Compound  Space group  Case  experimental value  Theory  Remark  Result
NaYBi6  P4/mmm  at 1.5 GPa  -  PBEsol  -  change in volume -2.656 %
Rh3Ge2Se2  No. 166  -  -  SevenNet-l3i5 (machine-learned potential)  -  energy of formation -0.3 eV per atom
Hf5CN4  No. 166  +3% biaxial strain in the (0001) plane  -  PBE  -  volume 12 Å³ per atom
ScInYGaN4  P2/m  -1.6% uniaxial strain along [100]  -  PBEsol  -  lattice constant a 5.554 Å; lattice constant b 3.220 Å; lattice constant c 5.666 Å; density 6.504 g/cm³; mean distance to the nearest neighbour 2.212 Å; shortest distance from In to its first shell of neighbours 2.225 Å
TaZrSi2  R-3m  -2% biaxial strain in the (0001) plane  -  MACE-MPA-0 (machine-learned potential)  -  energy relative to the unstrained cell 7.852 meV/atom; mean in-plane stress, positive in tension -3.688 GPa
calcium chloride (CaCl2)  -  sheet  -  r²SCAN  -  mean distance to the nearest neighbour 2.752 Å; height between the outermost atoms 2.813 Å; lattice constant a 4.097 Å; mean distance from the Ca site to its 6 nearest neighbours 2.752 Å
SiC3  No. 160  +1.5% biaxial strain in the (0001) plane  -  PBEsol  -  volume 8 Å³ per atom
SrIn2SbP  No. 186  +1.5% uniaxial strain along [0001]  -  PBE  -  mean transverse strain -0.355 %
strontium niobium tungsten oxide (Sr2NbWO6)  No. 83  at 12 GPa  -  LDA  -  calculated band gap 0.0 eV
lead iron niobium oxide (Pb2FeNbO6)  No. 123  -  -  MACE-MPA-0 (machine-learned potential)  -  volume 13 Å³ per atom
ScYN2  P4/mmm  -  -  PBEsol  -  shear modulus (Hill average) 141.1 GPa; Young's modulus (Hill average) 338.1 GPa; elastic constant C11 372.4 GPa; elastic constant C12 93.58 GPa; elastic constant C13 91.52 GPa; elastic constant C33 380.3 GPa
Zr-Cu-Cd compound ZrCu2Cd  No. 225  -  -  PBE  -  energy of formation -0.2 eV per atom
Fe-Rh-Co compound Fe3RhCo2  No. 51  +0.8% uniaxial strain along [001]  -  PBE  -  lattice constant a 5.784 Å; lattice constant b 2.887 Å; lattice constant c 8.796 Å; density 8.781 g/cm³; mean distance to the nearest neighbour 2.488 Å; shortest distance from Co to its first shell of neighbours 2.451 Å
iridium nickel silicide (IrNi3Si4)  No. 6  -2% biaxial strain in the (100) plane  -  PBE  doubtful  energy relative to the unstrained cell 7.850 meV/atom
Ge3SSe2  No. 164  -  -  PET-MAD-S 1.6 (machine-learned potential)  -  bulk modulus 57 GPa
CuSnO3  R-3  -  -  MACE-MPA-0 (machine-learned potential)  not the ground state; without LO-TO splitting  top optical phonon 523 cm⁻¹
hafnium vanadium oxide (HfVO4)  No. 166  -  -  WC  -  density of states within about 0.2 eV of the Fermi level 0.487 states/eV per atom; spin polarisation near the Fermi level 100 %; largest spin moment on one atom 0.986 μB
SnSi4C3Ge2  No. 156  at 10 GPa  -  r²SCAN  -  density of states within about 0.2 eV of the Fermi level 0.144 states/eV per atom
calcium tantalum oxide (CaTa2O6)  No. 136  -  -  r²SCAN  -  mean electron mass 2.05 electron masses
InAl3NAs3  No. 8  +1% biaxial strain in the (001) plane  -  HSE06@PBE  -  calculated band gap 1.1 eV
Fe2PCl  -  sheet, +0.5% uniaxial strain along a shortest lattice vector  -  PBEsol  doubtful: the cells may differ in a second way, such as a distortion that only some of them made, so their differences needn't come from the stated change  mean distance to the nearest neighbour 2.296 Å; height between the outermost atoms 3.192 Å; shortest distance from Fe to its first shell of neighbours 2.266 Å; longest distance from Fe to its first shell of neighbours 2.394 Å; transverse strain in the plane -2.156 %
Bi2AlFeO6  R3  -3% uniaxial strain along [0001]  -  HSEsol  not the ground state  calculated band gap 3.0 eV
cobalt lead sulfide (Co3Pb2S2)  No. 166  -  -  PBEsol  -  volume 16 Å³ per atom
NaSr2AsI2  No. 187  -  -  rSCAN  -  hole mass (harmonic mean over directions) 1.125 m_e
ordered Sn0.2Si0.8C  No. 44  -3% biaxial strain in the (001) plane  -  PET-OMAD-S (machine-learned potential)  -  energy relative to the unstrained cell 24.22 meV/atom; mean in-plane stress, positive in tension -12.04 GPa
cesium rubidium hafnium chloride (CsRbHfCl6)  No. 216  -  -  PBE  -  shear modulus (Hill average) 4.62 GPa; Young's modulus (Hill average) 11.86 GPa; elastic constant C11 14.20 GPa; elastic constant C12 6.59 GPa; elastic constant C44 5.26 GPa
ordered Sn0.5Ge0.5Se2  No. 10  -  -  PBE+D3(BJ)  -  shortest distance from Ge to its first shell of neighbours 2.603 Å; longest distance from Ge to its first shell of neighbours 2.605 Å
lead titanium oxide (PbTiO3)  No. 38  +0.75% biaxial strain in the (001) plane  -  PBE  -  calculated smallest direct gap 2.587 eV
beta-Si3N4  -  +1.5% uniaxial strain along [0001]  unstrained Si3N4 (P63/m): volume = 10.39 Å³/atom (200 K, diffraction)  non-SCC DFTB (tight binding)  -  volume 11 Å³ per atom
tungsten chromium oxide (W2CrO9)  No. 65  -  -  r²SCAN  -  density of states within about 0.4 eV of the Fermi level 0.196 states/eV per atom
CdBrI  -  sheet, -0.8% biaxial strain in its plane  -  WC  without LO-TO splitting  top optical phonon 174 cm⁻¹
tungsten sulfide (WS3)  No. 113  at 1.5 GPa  -  rev-vdW-DF2  -  change in volume -11.38 %